crystal; symmetry; system; theory; result; lab value
PbGe2Si5; Pmm2, #25; -; r²SCAN; "lattice parameter a 3.998 Å; unit cell dimension b 4.002 Å; lattice parameter c 11.39 Å; D_calc 4.490 g/cc; mean nearest-neighbor separation 2.428 Å; shortest Pb–neighbor distance in the first coordination shell 2.601 Å"; -
copper cadmium germanium selenide (Cu2CdGeSe4); Fmm2, #42; -; r²SCAN; "lattice parameter a 8.169 Å; unit cell dimension b 8.172 Å; lattice parameter c 11.08 Å; D_calc 5.639 g/cc; mean nearest-neighbor separation 2.439 Å"; Cu2CdGeSe4 (α, stannite type, I-42m): density = 5.45 g/cm³
ordered HfS0.5Se1.5; P3m1, #156; -2% biaxial strain in the (0001) plane; r2SCAN+D3(BJ); "lattice parameter a 3.639 Å; lattice parameter c 12.34 Å; D_calc 7.345 g/cc; mean nearest-neighbor separation 2.604 Å; shortest S–neighbor distance in the first coordination shell 2.526 Å; distance from S to its farthest first-shell neighbor 2.526 Å"; -
HfNb2Si2C5; R3m, #160; -; r²SCAN; "lattice parameter a 3.289 Å; lattice parameter c 41.67 Å; D_calc 6.134 g/cc; mean nearest-neighbor separation 1.975 Å; shortest C–neighbor distance in the first coordination shell 1.843 Å; distance from C to its farthest first-shell neighbor 2.224 Å"; -
Mg5PdIn2; I4/mmm, #139; +1% biaxial strain in the (001) plane; r²SCAN; "lattice parameter a 6.269 Å; lattice parameter c 8.281 Å; D_calc 4.670 g/cc; mean nearest-neighbor separation 3.033 Å; shortest Mg–neighbor distance in the first coordination shell 3.033 Å; distance from Mg to its farthest first-shell neighbor 3.134 Å"; -
Pd2CuSn4; R-3m, #166; -; r²SCAN; "lattice parameter a 4.304 Å; lattice parameter c 27.22 Å; D_calc 8.573 g/cc; mean nearest-neighbor separation 2.674 Å; shortest Cu–neighbor distance in the first coordination shell 2.594 Å; distance from Cu to its farthest first-shell neighbor 2.779 Å"; -
Nb4IrRhAl6; P-3m1, #164; -; r²SCAN; "lattice parameter a 5.186 Å; lattice parameter c 7.934 Å; D_calc 7.445 g/cc; mean nearest-neighbor separation 2.600 Å"; -
antiperovskite Ba3SnO; Pm-3m; -; r²SCAN; "lattice parameter a 5.467 Å; D_calc 5.556 g/cc; mean nearest-neighbor separation 2.960 Å; shortest O–neighbor distance in the first coordination shell 2.733 Å; distance from O to its farthest first-shell neighbor 2.733 Å"; a = 5.444 Å (single crystal, 295 K, single-crystal XRD)